compound, space group, case, expt., functional, remark, result
Ti2SiGe, C2/m, "(100) surface, 6.6 Å film", -, DFT (PBE), -, computed band gap Eg 0.00 eV
Ga2TeSe, #156, "two-dimensional structure, 1 layer", "GaTe0.5Se0.5 (alloy, monoclinic, C2/m): band gap 1.8 eV (nanostructure, photoluminescence)", GLLB-SC, -, computed Eg (direct) 2.109 eV
Li2ZnSnSe4, #82, "Fe_Zn defect, 1 in 4", -, DFT (PBE), -, a-axis lattice constant 5.969 Å; cell parameter along the c axis 11.45 Å; ⟨d⟩ from the doped site to its 4 NNs 2.425 Å; volumetric strain based on volume per atom -0.065 %
Ge3Si, #8, -, -, DFT (PBEsol), -, computed energy separation between the highest filled and lowest empty states 0.000 eV
CoNiGeSi, #11, "(010) surface plane, 4.9 Å film", -, RPBE, -, computed band gap Eg 0.00 eV
SnGe, #166, "(0001) surface plane, 7.2 Å film, hydrogen-capped", -, DFT (PBEsol), -, E_surf with the bulk solid and H2 molecules as reference states 0.467 J/m²
TiTaSi4, #38, "(010) surface plane, 3.5 Å film", -, DFT (PBE), -, average DOS within approximately ±0.2 eV of the Fermi level 0.960 states/eV per atom
IrPt, -, "(010) film, about 8 Å thick", -, DFT (PBE), -, electron work function 5.52 eV
MgZnSe2, #156, "(11-20) surface plane, 6.2 Å film", -, PBE0@PBE, -, E_vac − E_CBM 2.94 eV
TiVGe2, #44, "(100) surface plane, 6.4 Å film", -, DFT (PBE), -, electron work function 3.87 eV
aluminium arsenide (AlAs), -, "neutral Al_As defect, 32-atom cell", -, HSEsol, doubtful, net spin magnetisation per cell 2 μB
potassium fluoride (KF), -, "thin film exposing the (001) face, about 14 Å thick", -, HSE06@PBE, -, computed band gap Eg 7.11 eV
WTa2Al9, Fmmm, -, -, DFT (PBE), -, volume per atom 15.6 Å³/atom
WAlN2, #156, "(11-20) surface plane, 4.5 Å film", -, r2SCAN meta-GGA, doubtful: it includes the strain energy of another functional's geometry, γ_surf 1.68 J/m²
HfMoN2, P-6m2, "neutral Mo vacancy, 32-atom cell, from the pure elements", -, DFT (PBEsol), -, defect formation enthalpy ΔHf 0.19 eV
SnGe2SeTe2, P3m1, "(11-20) surface, 6.3 Å film", -, DFT (PBE), -, nearest-neighbor distance averaged over all atoms 2.673 Å; distance between the top and bottom atomic planes of the slab 4.204 Å; closest atom–atom distance 2.564 Å
BeZn2S2Se, Imm2, "(010) surface, 5.6 Å film", -, r2SCAN meta-GGA, -, ionisation energy 5.89 eV
SiGe, Imm2, "neutral Si-on-Ge antisite (site 4 of 5), 50-atom cell, Ge-rich", -, DFT (PBEsol), doubtful: it includes the strain energy of another functional's geometry, defect formation enthalpy ΔHf -0.04 eV
BaHg, #221, "(110) surface plane, 8.7 Å film", -, r2SCAN meta-GGA, doubtful: it includes the strain energy of another functional's geometry, γ_surf 0.47 J/m²
HfTiN, #31, "(100) surface plane, 7.8 Å film", -, DFT (PBE), -, electron work function 3.28 eV
rutile titanium(IV) oxide, -, "neutral F_i defect, 24-atom cell", -, r2SCAN meta-GGA, -, net spin magnetisation per cell 1 μB; maximum local spin moment 0.427 μB
HgZrS3, #167, -, -, DFT (PBEsol), -, volume per atom 22.2 Å³/atom
wurtzite magnesium telluride, -, "(10-10) surface plane, 15.8 Å film", -, PBE+D3, -, ionisation energy 5.85 eV
HfZrSe4, #164, -, -, PBE+D3(BJ), -, a-axis lattice constant 3.728 Å; cell parameter along the c axis 24.23 Å
WSSe, #156, "two-dimensional structure, 2 layers", -, PBE+SOC, -, ionisation energy 4.53 eV
SnSi2Ge3, #156, "Al_Sn defect (site 1 of 2), 1 in 8", -, r2SCAN meta-GGA, "doubtful: the moment doesn't fit the electron count, so bands are partly filled on this k-mesh", net spin magnetisation per cell 0.603 μB; maximum local spin moment 0.027 μB
MoSSe, #164, "two-dimensional structure, 2 layers", -, vdW-DF-cx, -, E_vac − E_CBM 3.76 eV
Li4SiGeO6, #8, -, -, DFT (PBE), -, directional harmonic mean hole mass ⟨1/mh*⟩⁻¹ 2.760 mₑ
TiNbGe4, F222, -, -, r2SCAN meta-GGA, doubtful: it includes the strain energy of another functional's geometry, E_f -0.35 eV per atom
vulcanite (CuTe), Pmmn, "sheet, 3 layers", -, PW91, -, average DOS within approximately ±0.2 eV of the Fermi level 0.349 states/eV per atom
lanthanum lutetium oxide (LaLuO3), #11, "(010) surface plane, 5.6 Å film", -, DFT (PBE), -, ionisation energy 3.87 eV
1T-Li2MnO2, -, "N_O defect, 25% N", -, HSE03, -, computed energy separation between the highest filled and lowest empty states 0.000 eV; net spin magnetisation per cell 9 μB; maximum local spin moment 4.533 μB